Crystal	Space group	System	Method	Remark	Result	observed
HgZnSeTe	R3m	-3% biaxial strain in the (10-10) plane	PBEsol	-	length of lattice vector c 20.70 Å; density 7.118 g/cm3; average distance from each atom to its closest neighbor 2.559 Å; distance from selenium to the closest atom in its first coordination shell 2.520 Å; maximum first-shell Se–neighbour separation r_max 2.604 Å; out-of-plane strain ε_⊥ for the (10-10) orientation 3.352 %	-
ordered Na₀.₅Li₀.₅TaO₃	R3	uniaxial strain ∥ [1-100]: -3%	PBEsol	-	length of lattice vector c 13.87 Å; density 7.274 g/cm3; average distance from each atom to its closest neighbor 1.972 Å; distance from oxygen to the closest atom in its first coordination shell 1.913 Å; maximum first-shell O–neighbour separation r_max 2.255 Å; average Poisson strain 0.660 %	-
CoZn	P-6m2	+2.25% biaxial strain in the (0001) plane	PBEsol	doubtful	length of lattice vector c 4.042 Å; distance from cobalt to the closest atom in its first coordination shell 2.523 Å; out-of-plane strain ε_⊥ for the (0001) orientation -1.430 %	-
Ba₂TiSnO₆	P4/mmm	(100) plane strained biaxially by +0.8%	PBEsol	-	length of lattice vector c 8.162 Å; density 6.588 g/cm3; average distance from each atom to its closest neighbor 2.171 Å; distance from tin to the closest atom in its first coordination shell 2.023 Å; maximum first-shell Sn–neighbour separation r_max 2.121 Å; out-of-plane strain ε_⊥ for the (100) orientation -0.520 %	-
CuAu-I Ga₀.₅Al₀.₅As	-	uniaxial strain ∥ [100]: +1.5%	LDA	-	length of lattice vector c 5.571 Å; density 4.586 g/cm3; average distance from each atom to its closest neighbor 2.433 Å; distance from arsenic to the closest atom in its first coordination shell 2.433 Å; maximum first-shell As–neighbour separation r_max 2.444 Å; average Poisson strain -0.373 %	-
MoSiC₂	R3m	(10-10) plane strained biaxially by -2.4%	PBE	-	length of lattice vector c 16.37 Å; density 5.393 g/cm3; average distance from each atom to its closest neighbor 1.912 Å; distance from carbon to the closest atom in its first coordination shell 1.865 Å; maximum first-shell C–neighbour separation r_max 2.016 Å; out-of-plane strain ε_⊥ for the (10-10) orientation 1.988 %	-
MoRu11	R32	-0.5% uniaxial strain along [1-100]	PBE	-	length of lattice vector c 25.88 Å; density 12.05 g/cm3; average distance from each atom to its closest neighbor 2.652 Å; distance from ruthenium to the closest atom in its first coordination shell 2.643 Å; maximum first-shell Ru–neighbour separation r_max 2.734 Å; average Poisson strain 0.118 %	-
K₃ZnH₅	I4/mcm	(100) plane strained biaxially by +0.75%	PBEsol	-	length of lattice vector c 11.07 Å; density 2.081 g/cm3; average distance from each atom to its closest neighbor 2.122 Å; distance from zinc to the closest atom in its first coordination shell 1.645 Å; maximum first-shell Zn–neighbour separation r_max 1.645 Å; out-of-plane strain ε_⊥ for the (100) orientation -0.541 %	unstrained K3ZnH5 (I4/mcm): a = 7.582, c = 11.167 Å (diffraction)
PtS	P42/mmc	+1.5% biaxial strain in the (100) plane	PBEsol	-	length of lattice vector c 6.159 Å; density 10.14 g/cm3; average distance from each atom to its closest neighbor 2.318 Å; distance from platinum to the closest atom in its first coordination shell 2.315 Å; maximum first-shell Pt–neighbour separation r_max 2.329 Å; out-of-plane strain ε_⊥ for the (100) orientation -1.436 %	unstrained PtS (P42/mmc): density 10.04 g/cm³ (300 K); unstrained PtS (cooperite, P42/mmc): a = 3.47, c = 6.12 Å
ordered Hf₀.₇₅Zr₀.₂₅O₂	P-4m2	(100) plane strained biaxially by +3%	PBEsol	-	length of lattice vector c 10.61 Å; density 9.203 g/cm3; average distance from each atom to its closest neighbor 2.054 Å; distance from hafnium to the closest atom in its first coordination shell 2.036 Å; maximum first-shell Hf–neighbour separation r_max 2.086 Å; out-of-plane strain ε_⊥ for the (100) orientation -2.253 %	-
MoPtS₄	P-6m2	uniaxial strain ∥ [11-20]: +0.8%	PBE+D3(BJ)	-	length of lattice vector c 11.73 Å; density 6.469 g/cm3; average distance from each atom to its closest neighbor 2.417 Å; distance from sulfur to the closest atom in its first coordination shell 2.414 Å; maximum first-shell S–neighbour separation r_max 2.428 Å; average Poisson strain -0.230 %	-
YLuAl₂O₆	P-3m1	(10-10) plane strained biaxially by -2%	r2SCAN	-	length of lattice vector c 11.21 Å; density 6.070 g/cm3; average distance from each atom to its closest neighbor 1.904 Å; distance from lutetium to the closest atom in its first coordination shell 2.204 Å; maximum first-shell Lu–neighbour separation r_max 2.227 Å; out-of-plane strain ε_⊥ for the (10-10) orientation 2.129 %	-
Sc₂GaY₂N₅	I4/mmm	uniaxial strain ∥ [100]: +1%	PBEsol	-	length of lattice vector c 22.45 Å; density 5.458 g/cm3; average distance from each atom to its closest neighbor 2.154 Å; distance from gallium to the closest atom in its first coordination shell 2.026 Å; maximum first-shell Ga–neighbour separation r_max 2.026 Å; average Poisson strain -0.189 %	-
Hg₄SnSe₄Te	R3m	-	PBE	doubtful	length of lattice vector c 51.23 Å	-
rhombohedral Ba₂BiTaO₆	-	uniaxial strain ∥ [1-100]: -2%	PBE	doubtful: the cells may differ in a second way, such as a distortion that only some of them made, so their differences needn't come from the stated change	length of lattice vector c 15.01 Å; density 7.863 g/cm3; average distance from each atom to its closest neighbor 2.184 Å; distance from bismuth to the closest atom in its first coordination shell 2.363 Å; maximum first-shell Bi–neighbour separation r_max 2.369 Å; average Poisson strain 0.807 %	-
PbGeSi₁₄	P-42m	(100) plane strained biaxially by +1%	PBEsol	-	length of lattice vector c 11.17 Å; density 3.270 g/cm3; average distance from each atom to its closest neighbor 2.387 Å; distance from germanium to the closest atom in its first coordination shell 2.393 Å; maximum first-shell Ge–neighbour separation r_max 2.393 Å; out-of-plane strain ε_⊥ for the (100) orientation -0.862 %	-
AlH₃	R-3c	uniaxial strain ∥ [0001]: -1%	PBE	-	length of lattice vector c 11.71 Å; density 1.463 g/cm3; average distance from each atom to its closest neighbor 1.720 Å; distance from aluminum to the closest atom in its first coordination shell 1.720 Å; maximum first-shell Al–neighbour separation r_max 1.720 Å; average Poisson strain 0.290 %	unstrained AlH3 (R-3c): a = 4.449, c = 11.804 Å (powder); unstrained AlH3 (α, R-3c): density 1.477 g/cm³
ScMn₄Al₈	I4/mmm	uniaxial strain ∥ [100]: +1.5%	PBEsol	-	length of lattice vector c 4.857 Å; density 4.350 g/cm3; average distance from each atom to its closest neighbor 2.545 Å; distance from aluminum to the closest atom in its first coordination shell 2.492 Å; maximum first-shell Al–neighbour separation r_max 3.141 Å; average Poisson strain -0.265 %	unstrained ScMn4Al8 (I4/mmm): a = 8.773, c = 5.063 Å (diffraction)
LiOsO₃	R-3c	(10-10) plane strained biaxially by +3%	PBEsol	-	length of lattice vector c 13.40 Å; density 8.081 g/cm3; average distance from each atom to its closest neighbor 1.932 Å; distance from lithium to the closest atom in its first coordination shell 1.927 Å; maximum first-shell Li–neighbour separation r_max 1.955 Å; out-of-plane strain ε_⊥ for the (10-10) orientation -2.619 %	unstrained LiOsO3 (centrosymmetric R-3c): a = 5.07, c = 13.224 Å (300 K, neutron diffraction)
ordered CuIn₀.₅Ga₀.₅Se₂	I-4	(110) plane strained biaxially by +1.5%	PBE	-	length of lattice vector c 11.74 Å; density 5.305 g/cm3; average distance from each atom to its closest neighbor 2.485 Å; distance from selenium to the closest atom in its first coordination shell 2.453 Å; maximum first-shell Se–neighbour separation r_max 2.662 Å; out-of-plane strain ε_⊥ for the (110) orientation -1.149 %	-
Li₅VP₂O₉	I4/mcm	(100) plane strained biaxially by +1%	PBE	-	length of lattice vector c 7.962 Å; density 2.801 g/cm3; average distance from each atom to its closest neighbor 1.724 Å; distance from phosphorus to the closest atom in its first coordination shell 1.548 Å; maximum first-shell P–neighbour separation r_max 1.568 Å; out-of-plane strain ε_⊥ for the (100) orientation -0.608 %	-
Ba2HgCuO4	P4/mmm	+1.6% biaxial strain in the (100) plane	PBEsol	-	length of lattice vector c 9.780 Å; density 6.789 g/cm3; average distance from each atom to its closest neighbor 2.151 Å; distance from mercury to the closest atom in its first coordination shell 1.997 Å; maximum first-shell Hg–neighbour separation r_max 1.997 Å; out-of-plane strain ε_⊥ for the (100) orientation -0.990 %	unstrained Ba2HgCuO4 (Hg-1201, P4/mmm): a = 3.86, c = 9.5 Å
CoCu	R-3m	uniaxial strain ∥ [11-20]: -0.75%	PBE	-	length of lattice vector c 12.73 Å; density 8.918 g/cm3; average distance from each atom to its closest neighbor 2.478 Å; distance from cobalt to the closest atom in its first coordination shell 2.478 Å; maximum first-shell Co–neighbour separation r_max 2.565 Å; average Poisson strain 0.222 %	-
BeAu₄O₆	R-3m	-	PBE	doubtful	length of lattice vector c 12.47 Å	-
MgZn5O6	R3	+1.5% biaxial strain in the (10-10) plane	PBEsol	-	length of lattice vector c 15.86 Å; density 5.150 g/cm3; average distance from each atom to its closest neighbor 1.979 Å; distance from magnesium to the closest atom in its first coordination shell 1.974 Å; maximum first-shell Mg–neighbour separation r_max 1.985 Å; out-of-plane strain ε_⊥ for the (10-10) orientation -1.630 %	-
phi-AgIn₂	-	(100) plane strained biaxially by +2.4%	PBEsol	-	length of lattice vector c 5.724 Å; density 8.462 g/cm3; average distance from each atom to its closest neighbor 2.911 Å; distance from indium to the closest atom in its first coordination shell 2.936 Å; maximum first-shell In–neighbour separation r_max 3.719 Å; out-of-plane strain ε_⊥ for the (100) orientation -2.468 %	unstrained AgIn2 (CuAl2 type, I4/mcm): a = 6.883, c = 5.615 Å
ordered W₀.₅Mo₀.₅Al₅	P312	(10-10) plane strained biaxially by -2%	PBE	-	length of lattice vector c 8.707 Å; density 5.059 g/cm3; average distance from each atom to its closest neighbor 2.712 Å; distance from molybdenum to the closest atom in its first coordination shell 2.708 Å; maximum first-shell Mo–neighbour separation r_max 2.878 Å; out-of-plane strain ε_⊥ for the (10-10) orientation 1.198 %	-
YScGa₂O₆	P-3m1	(10-10) plane strained biaxially by +1.5%	r2SCAN	-	length of lattice vector c 11.87 Å; density 5.149 g/cm3; average distance from each atom to its closest neighbor 1.995 Å; distance from gallium to the closest atom in its first coordination shell 1.935 Å; maximum first-shell Ga–neighbour separation r_max 1.971 Å; out-of-plane strain ε_⊥ for the (10-10) orientation -1.505 %	-
ordered Hg₀.₅Zn₀.₅S	P3m1	(10-10) plane strained biaxially by -1%	PBEsol	-	length of lattice vector c 6.513 Å; density 6.230 g/cm3; average distance from each atom to its closest neighbor 2.369 Å; distance from mercury to the closest atom in its first coordination shell 2.498 Å; maximum first-shell Hg–neighbour separation r_max 2.511 Å; out-of-plane strain ε_⊥ for the (10-10) orientation 1.094 %	-
ordered SrHf₀.₅Ti₀.₅O₃	P4/mmm	uniaxial strain ∥ [100]: +1%	PBEsol	-	length of lattice vector c 4.012 Å; density 6.432 g/cm3; average distance from each atom to its closest neighbor 2.138 Å; distance from titanium to the closest atom in its first coordination shell 1.948 Å; maximum first-shell Ti–neighbour separation r_max 2.006 Å; average Poisson strain -0.252 %	-
TaP	I4₁md	uniaxial strain ∥ [100]: -0.8%	r2SCAN	-	length of lattice vector c 11.44 Å; density 11.20 g/cm3; average distance from each atom to its closest neighbor 2.524 Å; distance from tantalum to the closest atom in its first coordination shell 2.521 Å; maximum first-shell Ta–neighbour separation r_max 2.531 Å; average Poisson strain 0.250 %	unstrained TaP (NbAs type, I41md): density 10.9 g/cm³; unstrained TaP (non-centrosymmetric tetragonal, I41md): c = 11.33 Å (single crystal, 300 K, single-crystal X-ray diffraction)
Fe₅Ni	R-3m	(11-20) plane strained biaxially by -1.6%	PBE	-	length of lattice vector c 18.67 Å; density 6.851 g/cm3; average distance from each atom to its closest neighbor 2.350 Å; distance from nickel to the closest atom in its first coordination shell 2.359 Å; maximum first-shell Ni–neighbour separation r_max 2.389 Å; out-of-plane strain ε_⊥ for the (11-20) orientation 2.315 %	-